At the RPBE level, GaN shows a calculated minimum vertical band gap of 2.091 eV. Experimentally, it has a band gap of 3.34 eV.
At the PET-MAD-S 1.6 (machine-learned potential) level, the (11-20) surface of CuInSe2 (space group R3m) (4.2 Å film) shows a surface energy γ of 0.3 J/m2.
According to PET-OMat-S (machine-learned potential), trigonal C6Nb3Si2Zr (space group P3m1) has a B0 of 176 GPa.
According to PBEsol, rhombohedral Pd3Si2Ti2 (space group R3m) has a DOS within ~0.4 eV of EF of 0.456 states/eV per atom.
According to r2SCAN, the (100) surface plane of orthorhombic CoPd (space group Pmmn) (6.6 Å film) has a net magnetization of 1.2 μB/atom.
According to HSE06@PBE, the (110) surface plane of zincblende CdS (space group F-43m) (4.2 Å film) has a calculated Eg of 3.0 eV. In experiments on bulk CdS (sphalerite, F-43m), the band gap is 2.42 eV (298 K).
At the LDA level, the neutral indium self-interstitial in rhombohedral InO6Sc2Y (space group R3) (40-atom cell) shows a net spin magnetisation per cell of 1 Bohr magnetons and a largest local magnetic moment (spin contribution) of 0.221 Bohr magnetons.
At the r2SCAN level, the (100) surface of CaNi2P2 (space group I4/mmm) (5.8 Å film) shows a work function of 3.9 eV.
At the r2SCAN level, the (11-20) surface plane of trigonal ordered Ga0.5Al0.5N (space group P3m1) (7.9 Å film) shows an electron affinity χ of 3.3 eV.
At the PBE+D3(BJ) level, InGa3Te4 (space group P3m1) shows a cell parameter a of 4.138 Å and a cell parameter along the c axis of 16.80 Å.
According to PBE, rhombohedral Ag2AlCu2 (space group R3m) has a calculated Eg of 0.0 eV.
At the r2SCAN level, substitutional gallium on the aluminum site in AlCV2 MAX phase (1 in 8) shows a substitution energy E_sub of 0.1 eV.
At the r2SCAN level, the (11-20) surface plane of rhombohedral AgSbTe2 (8.7 Å film) shows an electron affinity χ of 4.0 eV.
According to PBEsol, monoclinic Al4As3Ga4P5 (space group Cm) has a calculated widest gap in the density of states around EF of 1.184 eV and a calculated HOMO-LUMO energy gap ΔEHL of 1.184 eV.
According to PBE, the (100) surface plane of Pt2Mo-type Ni2V (space group Immm) (3.7 Å film) has a work function of 4.1 eV.
At the PBEsol level, the (110) surface plane of Heusler MnNi2Sn (6.3 Å film) shows an avg. NN distance rNN of 2.514 Å, a z_max − z_min of the slab's atomic positions of 4.631 Å and a closest atom–atom distance of 2.453 Å.
According to PBE, substitutional selenium on the bromine site in a sheet of BrHf2IN2 (1 in 4) (remark: doubtful: the moment doesn't fit the electron count, so bands are partly filled on this k-mesh) has a net spin magnetisation per cell of 0.554 Bohr magnetons and a largest local magnetic moment (spin contribution) of 0.149 Bohr magnetons.
According to revPBE, a (110) film of SrCaPBr (about 9 Å thick (on the ordered crystal's own axes), with Cd for the outermost Ca) has a DOS within ~0.2 eV of EF of 0.320 states/eV per atom.
According to PBEsol, Bi substituting for Ge in Ge3N4 (space group I-43d) (1 in 12) (remark: doubtful: the moment doesn't fit the electron count, so bands are partly filled on this k-mesh) has a net spin magnetisation per cell of 0.778 Bohr magnetons and a largest local magnetic moment (spin contribution) of 0.101 Bohr magnetons.
According to PBEsol, the (110) surface plane of orthorhombic N2OTi2 (space group Cmc2_1) (10.3 Å film) has an electron affinity χ of 2.6 eV.
At the HSE06@PBE level, the (100) surface of Al4N3F3 (space group C2) (4.1 Å film) shows an ionisation energy of 5.3 eV.
According to PBEsol, the (11-20) surface plane of rhombohedral CsF6Nb (space group R-3) (4.0 Å film) has an electron affinity χ of 3.7 eV.
At the PBEsol level, monoclinic Al2AsIn2P3 (space group Cm) shows a hole effective mass mh* harmonically averaged over directions of 0.185 mₑ.
According to PBE, BaCaSn2O6 (space group Fm-3m) has a volume per atom of 14 Å³/atom.